When orthorhombic CdMg₂ (Cmcm) (+2.4% uniaxial strain along [010]) is calculated with MACE-MPA-0 (machine-learned potential), the strain-induced change in total energy is 1.620 meV atom⁻¹ and the uniaxial tensile stress (negative in compression) is 0.969 GPa.

When ZrB2 (P6/mmm) is measured, a = 3.165, c = 3.52 Å (diffraction) and the density is 6 g/cm³ (C32, experimental, not X-ray). When AlB2-type ZrB2 (P6/mmm) is calculated with PBE, the lattice parameter a is 3.171 angstrom, the cell length c is 3.545 angstrom, the theoretical density is 6.070 g/cm^3, the average nearest-neighbour interatomic distance is 2.070 angstrom, the minimum distance from Zr to its nearest neighbors is 2.548 angstrom and the longest Zr–neighbour distance in the first coordination sphere is 2.548 angstrom.

When GeHfO3 (Amm2) is calculated with PBE, the calculated E_g^dir is 3.046 eV.

Measurements on Co0.75Mn0.25 (alloy, Fm-3m) find an ordered moment of 0.6 μB (for Co, average moment). We ran r2SCAN on cubic Co₃Mn (Pm-3m) and found that its DOS within ~0.2 eV of E_F is 0.748 states/eV per atom, its mean magnitude of the group velocity on the Fermi surface is 3.319 10⁵ m/s, its DOS spin polarization near E_F is -59.46 % and its highest spin magnetic moment among all atomic sites is 3.564 μ_B.

When HfNbTi2O8 (Cmm2) is calculated with PBEsol, the net spin moment is 0.07 μ_B/atom.

We ran SCAN on WC-type MoP and found that its ΔH_f is -0.66 eV per atom.

When orthorhombic BiZr₃N (Cmcm) is calculated with PET-OMat-S (machine-learned potential), the bulk modulus B_0 is 109 GPa.

When La2YAl3O9 (Cmmm) (+3.6% biaxial strain in the (001) plane, other dimensions held) is calculated with PBE, the average nearest-neighbour interatomic distance is 2.082 angstrom, the minimum distance from La to its nearest neighbors is 2.732 angstrom and the longest La–neighbour distance in the first coordination sphere is 2.852 angstrom.

As measured, BaTe (Fm-3m) has a bulk modulus of 29.4 GPa. When rock-salt BaTe is calculated with PBEsol, the bulk modulus B_0 is 32 GPa.

When rhombohedral GaBP₂ (R3m) (-4.5% biaxial strain in the (0001) plane, other dimensions held) is calculated with r2SCAN, the minimum optical phonon frequency ω_min at the Γ point (imaginary modes negative) is 132.5 cm^-1.

We ran MACE-MPA-0 (machine-learned potential) on rhombohedral AlGaP₂ (R3m) (at 3 GPa) and found that its V/N is 20.2 Å^3/atom.

When orthorhombic Ni₄CoSi₁₀ (Immm) (+3% uniaxial strain along [001]) is calculated with MACE-MPA-0 (machine-learned potential), the strain-induced change in total energy is 5.786 meV atom⁻¹ and the uniaxial tensile stress (negative in compression) is 4.620 GPa.